{"compound": "NiPtGeSi (100)", "space_group": "Pmn21", "system": "3.5-Å-thick slab", "method": "PW91", "remark": "doubtful: it includes the strain energy of another functional's geometry", "surface formation energy [J/m^2]": 0.98}
{"compound": "MoSiC2", "space_group": "R3m", "system": "V_C (q = 0) center (4-fold site), supercell of 28 atoms", "method": "DFT (PBE)", "remark": "doubtful: the average over energy may be far from the value at the Fermi level itself, and can even change the other way", "D(E) averaged from about 0.4 eV below to about 0.4 eV above E_F [states/eV per atom]": 0.431}
{"compound": "LaB6", "space_group": "Pm-3m", "method": "SCAN", "D(E) averaged from about 0.2 eV below to about 0.2 eV above E_F [states/eV per atom]": 0.123}
{"compound": "CuBiSeO (100)", "space_group": "P4/nmm", "system": "9.7-Å-thick slab", "method": "DFT-LDA", "work function Φ [eV]": 4.48}
{"compound": "MoTiN (110)", "space_group": "I41md", "system": "4.4-Å-thick slab", "method": "PET-OMat-S (machine-learned potential)", "surface formation energy [J/m^2]": 2.44}
{"compound": "CdPb5Te6", "space_group": "P-1", "system": "Te_Pb (q = 0) center (site 2 of 3), supercell of 24 atoms", "method": "DFT (PBE)", "mean radial displacement of the defect's first coordination shell (positive outward) [angstrom]": 0.021, "displacement d_max of the most displaced host atom [angstrom]": 0.696}
{"compound": "insizwaite (Bi2Pt)", "observed": "volume = 25.09 Å³/atom (diffraction)", "method": "DFT (PBEsol)", "volume [Å3/atom]": 25.4}
{"compound": "LaY2", "space_group": "P-6m2", "system": "(11-20) surface, 5.4 Å film", "method": "DFT (PBEsol)", "mean nearest-neighbour distance [angstrom]": 3.406, "film thickness t from the outermost nuclear positions [angstrom]": 3.696, "minimum atomic pair distance r_min [angstrom]": 3.380}